DFT results

| Formula | Symmetry | Functional | Shear modulus [GPa] | Young's modulus [GPa] | Poisson ratio | Density [g/cm³] | Hydrostatic bulk modulus [GPa] | Universal anisotropy index | measured |
|---|---|---|---|---|---|---|---|---|---|
| MgSO4 | Pnma | DFT (r2SCAN) | 37.4 | 84.4 | 0.13 | 2.86 | 38.0 | 0.23 | MgSO4 (Cmcm): bulk modulus = 64.11 GPa (neutron powder diffraction to 6.4 GPa at room temperature); MgSO4 (orthorhombic): density = 2.93 g/cm³ (observed density) |
| Al3 C3 Y1 | P63/mmc, No. 194 | DFT (r2SCAN) | 146 | 340 | 0.16 | 3.91 | 167 | 0.02 | - |
| CaRhIrAl2 | P4/nmm | DFT (r2SCAN) | 38.0 | 103 | 0.36 | 7.18 | 120 | 0.18 | - |
| Y5CuAl4 | P4/mmm | DFT (r2SCAN) | 32.3 | 83.5 | 0.29 | 4.46 | 67.1 | 4.5 | - |